ordered KLiSe0.5Te0.5 in P4mm, #99 by PBEsol (remark: without LO-TO splitting) → maximum zone-center phonon frequency (no LO-TO splitting) 354 cm-1
ScGa3N3As in P3m1 by SevenNet-l3i5 (machine-learned potential) (remark: without LO-TO splitting) → maximum zone-center phonon frequency (no LO-TO splitting) 522 cm-1
TlMgAlCl6 in P312 by HSE06 (remark: without LO-TO splitting) → maximum zone-center phonon frequency (no LO-TO splitting) 379 cm-1
ordered Ta0.5Nb0.5Sb in Pmm2, #25 by HSE06 (remark: without LO-TO splitting) → maximum zone-center phonon frequency (no LO-TO splitting) 243 cm-1
Na2TiTeO6 in R-3, #148 by PBEsol (remark: without LO-TO splitting) → maximum zone-center phonon frequency (no LO-TO splitting) 831 cm-1
Ba2Y2Ag2SeS5 in Cm by PBEsol (remark: without LO-TO splitting) → maximum zone-center phonon frequency (no LO-TO splitting) 283 cm-1
Cd2B in P-3m1, on the lattice of Mg2B by PBEsol (remark: without LO-TO splitting) → maximum zone-center phonon frequency (no LO-TO splitting) 566 cm-1
TaWCSe2 in P3m1, #156 by HSE06+D3(BJ) (remark: without LO-TO splitting) → maximum zone-center phonon frequency (no LO-TO splitting) 686 cm-1
β-PdCu by LDA (remark: without LO-TO splitting) → maximum zone-center phonon frequency (no LO-TO splitting) 230 cm-1
tellurium in P3_121, #152 by LDA (remark: without LO-TO splitting) → maximum zone-center phonon frequency (no LO-TO splitting) 124 cm-1; vs experiment: highest zone-centre phonon 142 cm⁻¹ (crystalline tellurium, Raman scattering)
K2TlVSe4 in I-42m, #121 by PBEsol (remark: without LO-TO splitting) → maximum zone-center phonon frequency (no LO-TO splitting) 373 cm-1
Mg3Mn3Se4Te2 in P3m1, #156, +2% isotropic strain within the (0001) plane by PBEsol (remark: not the ground state; without LO-TO splitting) → maximum zone-center phonon frequency (no LO-TO splitting) 284 cm-1
Ge2S3 in R-3, #148, uniaxially strained by +1% along [0001] by rVV10 (remark: without LO-TO splitting) → maximum zone-center phonon frequency (no LO-TO splitting) 274 cm-1
Ag2NaInI4 in P2/m by PET-MAD-S 1.6 (machine-learned potential) (remark: without LO-TO splitting) → maximum zone-center phonon frequency (no LO-TO splitting) 122 cm-1
Te4Bi3AsSe2 in Cm, #8 by PET-OMat-S+D3(BJ) (machine-learned potential) (remark: without LO-TO splitting) → maximum zone-center phonon frequency (no LO-TO splitting) 182 cm-1
gallium(II) sulfide in R-3m, #166, sheared by +1.5% between the [11-20] and [0001] axes by HSE06+D3 (remark: without LO-TO splitting) → maximum zone-center phonon frequency (no LO-TO splitting) 371 cm-1; vs experiment: GaS (3R rhombohedral R-3m): highest zone-centre phonon 362 cm⁻¹ (film, Raman)